We ran DD-r²SCANH on AlN3Sc2 in C2/m and found that its calculated smallest direct gap is 2.527 eV. When Se3Sr2 in I4_1md (at 2 GPa) is calculated with DFT-HSE06, the calculated smallest direct gap is 1.219 eV. When Al2S2Te in I4_1md (lattice fixed to that of Ga2S2Te) is calculated with DFT-HSE06, the calculated smallest direct gap is 3.731 eV. When H6LaNaRu in F-43m is calculated with DFT-r2SCAN, the calculated smallest direct gap is 2.811 eV. We ran TASK on CaZn3O4 in P-4m2 and found that its calculated smallest direct gap is 2.725 eV. We ran DFT-HSE06 on C5Si4Ti in P3m1 and found that its calculated smallest direct gap is 2.332 eV. We ran DFT-PBEsol on CdSSeZn in R3m (-3% strain applied along the [0001] axis) and found that its calculated smallest direct gap is 0.664 eV. Experimentally, Cd0.5Zn0.5S0.5Se0.5 (wurtzite, P63mc) has a band gap of 2.45 eV (film, 300 K, optical transmission). When MgCdGe2P3As in P1 (+1.5% uniaxial strain along [010]) is calculated with B1WC, the calculated smallest direct gap is 1.840 eV. We ran DFT-HSE06 on defect chalcopyrite CdGa2Se4 in I-4 and found that its calculated smallest direct gap is 2.403 eV. In experiments on it, the smallest direct gap is 2.5 eV (direct, photoconductivity). We ran GW (G0W0 from HSE06) on HfRuIrAl in F-43m (+1% uniaxial strain along [111]) and found that its calculated smallest direct gap is 0.778 eV. We ran HSEsol on Na3SSe3Ta in Cm and found that its calculated smallest direct gap is 3.468 eV. We ran DFT-r2SCAN on CdCu2GeS3Se in Cm and found that its calculated smallest direct gap is 0.614 eV. When O2RbSc in P6_3/mmc is calculated with DD-RSH-CAM, the calculated smallest direct gap is 7.058 eV. When AlFK2O2 in P-3m1 is calculated with DFT-HSE06, the calculated smallest direct gap is 6.245 eV, the shear modulus (Hill average) is 51.06 GPa, the Young's modulus (Hill average) is 130.5 GPa, the elastic constant C11 is 160.1 GPa, the elastic constant C12 is 82.29 GPa and the elastic constant C13 is 41.56 GPa. We ran DD-r²SCANH on hexagonal CrSi2 (+4.5% [11-20] uniaxial strain, lateral dimensions fixed) and found that its calculated smallest direct gap is 0.911 eV. Experiment gives unstrained CrSi2 (P6222) a smallest direct gap of 0.67 eV (optical absorption). When 10H-CSi in P3m1 (at 4 GPa) is calculated with OFR2, the calculated smallest direct gap is 3.167 eV. Experimentally, CSi (cubic, F-43m) at ambient pressure has a smallest direct gap of 6.0 eV (300 K).